Calculated properties

We ran PBE+D3(BJ) on WMo3S7Se (space group P3m1) and found that its calculated energy gap is 0.55 eV.
When TiNbMo2 (space group Imm2, no. 44) ((001)-plane biaxial strain: +0.8%) is calculated with rev-vdW-DF2, the volume is 16.4 Å³ per atom.
We ran rev-vdW-DF2 on PtPdSTe (space group R3m, no. 160) (keeping the PtNiSTe lattice) and found that its ⟨dNN⟩ is 2.470 Å and its average distance from the Pd site to its 7 nearest neighbors is 2.662 Å.
When lanthanum stannate pyrochlore ((001)-plane biaxial strain: -1.5%) is calculated with DFT-PBEsol, the volume is 13.7 Å³ per atom.
We ran DFT-PBEsol on KMnH3 (space group Pm-3m, no. 221) and found that its volume is 11.0 Å³ per atom.
When YNiSb (space group F-43m) is calculated with DFT-PBEsol, the a is 6.272 Å, the crystal density is 7.253 g cm⁻³ and the ⟨dNN⟩ is 2.716 Å. As measured, YNiSb (F-43m) has a = 6.312 Å (diffraction).
When ZrSi3C4 (space group R3m, no. 160) is calculated with DFT-PBEsol, the volume is 11.7 Å³ per atom.
We ran HSE06@PBE on ordered ZnGa0.5In1.5O4 (space group R-3m, no. 166) ((0001)-plane biaxial strain: +2.4%) and found that its calculated smallest direct gap is 2.761 eV.
When KMgP (space group P4/nmm, no. 129) is calculated with HSE06@PBE, the calculated energy gap is 2.59 eV.
We ran PBE0@PBE on SbTaN2O (space group Fmmm) (remark: doubtful: the step to a band edge, which was taken from another method's bands, may not hold here) and found that its calculated energy gap is 1.35 eV.
When InAlAsBi (space group R3m, no. 160) is calculated with PBE+D3(BJ) (remark: without LO-TO splitting), the highest phonon wavenumber at q = 0 (without LO–TO splitting) is 347 cm^-1.
We ran MS2 on Cu2MnPbS4 (space group I-42m, no. 121) and found that its total magnetic moment per atom is 0.42 μB/atom.
We ran DFT-PBE on PtNiGeSi (space group Pm) and found that its electronic DOS in a window of about ±0.2 eV centered on the Fermi energy is 0.326 states/eV per atom.
When GeSi2O6 (space group C222, no. 21) ((100)-plane biaxial strain: +3.6%) is calculated with DFT-PBEsol, the average electron effective mass is 0.53 m₀.
We ran DFT-PBE on PtPdIr2Si4 (space group Pm, no. 6) and found that its volume is 14.9 Å³ per atom.
We ran DFT-PBE on TiNb2N3 (space group C2/m, no. 12) ((001)-plane biaxial strain: -1.2%) and found that its a is 5.280 Å, its b is 9.131 Å, its unit-cell parameter c is 5.403 Å, its crystal density is 7.426 g cm⁻³, its ⟨dNN⟩ is 2.136 Å and its minimum first-shell distance around Ti is 2.093 Å.